{"compound": "SnS", "system": "isolated sheet", "method": "LDA", "lowest optical phonon at the zone centre (negative if imaginary) [cm⁻¹]": 50.34}
{"compound": "WMo3Se8", "space_group": "P-6m2", "method": "rev-vdW-DF2", "mean electron effective mass [electron masses]": 0.57}
{"compound": "ringwoodite (Mg2SiO4)", "system": "+2% axial strain along [001] at fixed cross-section", "method": "HSE06@PBE", "theoretical band gap [eV]": 6.70, "observed": "unstrained Mg2SiO4 (forsterite, Pnma): band gap 8.7 eV (300 K, normal-incidence specular reflectance)"}
{"compound": "V3Ni2Ge", "space_group": "Fd-3m, No. 227", "method": "PBE", "lattice constant a [Å]": 10.77}
{"compound": "CsPb2Cl5", "space_group": "I4/mcm, No. 140", "system": "at 3 gigapascals", "method": "r2SCAN0", "theoretical band gap [eV]": 5.65, "observed": "CsPb2Cl5 (I4/mcm): optical gap 4.27 eV (from a direct Tauc plot, at an unstated temperature, by optical absorption, on a thin single-crystal plate)"}
{"compound": "SnSiGe2O8", "space_group": "P-1", "method": "BLYP", "hole mass (harmonic mean over directions) [m_e]": 1.491}
{"compound": "InB3N2P2", "space_group": "Pmm2, No. 25", "method": "MACE-MPA-0+D3(BJ) (machine-learned potential)", "remark": "doubtful: it relaxed to a cell whose proportions differ from the given one's by over 8%", "formation energy [eV per atom]": 0.17}
{"compound": "TiIrPd2Si4", "space_group": "Pm, No. 6", "system": "(001) biaxial strain, ε = +1%", "method": "PBEsol", "volume [Å³ per atom]": 14.2}